First-principles data

tetragonal YMnCrSi2 (I-4m2) was studied in TM, where its DOS within ~0.4 eV of EF equals 0.622 states/eV per atom, its degree of spin polarisation around EF equals 6.03 % and its highest spin moment of any atom equals 3.012 μB.

A (110) slab of SrMnZrN3 (approximately 9 Å thick, indexed in the ordered unit cell, with Ca on the outermost Sr sites) was studied in DFT-r2SCAN (remark: doubtful), where its electron affinity (EA) equals 3.04 eV.

eta-AuSn4 (Ccce) was studied in DFT (LDA), where its DOS within ~0.2 eV of EF equals 0.452 states/eV per atom.

Within WC, the monoclinic LaIn3Bi2(001) surface (C2/c) (9.2 Å thick) is found to have a DOS within ~0.2 eV of EF of 0.388 states/eV per atom.

Within HSE06+D3(BJ), monoclinic In2SSe2 (C2/m) is found to have a theoretical band gap of 2.01 eV.

A substitutional N impurity at the O site (next to 2 Mn and 1 Pd) in a sheet of MnPdO4 (1 of 24 replaced) was studied in DFT-r2SCAN (remark: not the ground state; doubtful), where its unit-cell edge length a equals 2.942 Å, its lattice constant b equals 5.130 Å, its separation of the outermost nuclei along the surface normal equals 1.978 Å, its average of the 3 shortest interatomic distances from the doping site equals 1.903 Å and its ΔA_atom/A_atom equals 0.354 %.

Within DFT-HSE06, a substitutional Cs impurity at the Ra site (5-fold site) in monoclinic Ra2CaBi2 (Cc) (1 of 12 replaced) is found to have a theoretical largest spacing between adjacent energy levels near the Fermi level of 1.028 eV and a theoretical electronic gap between occupied and empty levels of 0.000 eV.

Within rev-vdW-DF2, a substitutional Ti impurity at the W site in h-tungsten trioxide (P6/mmm) (doped with 16.7% titanium) (remark: doubtful) is found to have a total magnetization of the cell of 0.115 μB and a highest spin moment of any atom of 0.017 μB.

the rhombohedral YAgAl4Ge2(11-20) surface (R-3m) (6.3 Å thick) was studied in DFT-r2SCAN, where its ⟨dNN⟩ equals 2.583 Å, its slab thickness d between the centres of the outermost atoms equals 4.487 Å and its shortest interatomic contact equals 2.511 Å.

the marcasite-type osmium ditelluride(010) surface (12.8 Å thick) was studied in HSEsol, where its electron affinity (EA) equals 4.84 eV.

monoclinic Si2GeO6 (C2) was studied in MACE-MPA-0 (machine-learned potential), where its bulk modulus equals 42 GPa.

Within DFT-r2SCAN, a substitutional vanadium impurity at the W site in cubic WAl12 (Im-3) (1 of 4 replaced) is found to have a unit-cell edge length a of 7.533 Å, an average of the 12 shortest interatomic distances from the doping site of 2.676 Å and a lattice volume change on a per-atom basis of -0.234 %.

Within DFT-r2SCAN, the orthorhombic K2TlCl3(001) surface (Immm) (13.3 Å thick) is found to have a specific surface energy of 0.29 J/m2.

Within DFT-r2SCAN, monoclinic HgZn2Te3 (Cm) is found to have a unit-cell edge length a of 16.46 Å, a lattice constant b of 4.406 Å and a unit-cell edge length c of 10.56 Å.

A neutral Zn vacancy in tetragonal MgNbZn2 (P4/mmm) (32-atom supercell) was studied in vdW-DF-cx, where its DOS within ~0.4 eV of EF equals 0.369 states/eV per atom.

the orthorhombic SrAu2SnS4(010) surface (I222) (11.4 Å thick) was studied in DFT-HSE06, where its electron affinity (EA) equals 3.75 eV.

Within optB88-vdW, tetragonal Pd7CuAs2 (I4/mmm) (remark: doubtful: it includes the strain energy of another functional's geometry) is found to have an E_form of -0.18 eV atom⁻¹.

Within TASK, triclinic Mg2Al3GaS4Se4 (P1) is found to have an effective mass of electrons of 0.85 m_0.

monoclinic Cu2SiS3 was studied in MN12-SX, where its theoretical band gap equals 2.75 eV. In experiments on it, the band gap is 2.56 eV (powder).

rhombohedral TlTaF6 (R-3m) was studied in DFT-HSE06, where its theoretical band gap equals 6.25 eV.

A substitutional O impurity at the S site in trigonal niobium monosulfide (P-3m1) (1 of 18 replaced) was studied in MACE-MPA-0 (machine-learned potential), where its substitution energy equals -0.82 eV.

Within r2SCAN+rVV10, Si substituting for S in orthorhombic GeS (Pnma) (6.25% Si) is found to have a unit-cell edge length a of 10.50 Å, a lattice constant b of 3.619 Å, a unit-cell edge length c of 4.435 Å, an average of the 3 shortest interatomic distances from the doping site of 2.518 Å and a lattice volume change on a per-atom basis of -0.593 %.

Within DFT-PBEsol, FeBi2HfO6 (P21/c) is found to have a magnetization M of 0.40 μB/atom.

Within SevenNet-l3i5 (machine-learned potential), Mn8Si (I4/mmm) is found to have a bulk modulus of 203 GPa.